| crystal | symmetry | theory | average volume per atom [Å3/atom] | lab value |
|---|---|---|---|---|
| CuAlBr4 | I-4 | r2SCAN | 30 | CuAlBr4 (P-42c): volume = 29.04 Å³/atom (293 K, diffraction) |
| BaPb3Te4 | Cmmm | PET-MAD-S 1.6 (machine-learned potential) | 37 | - |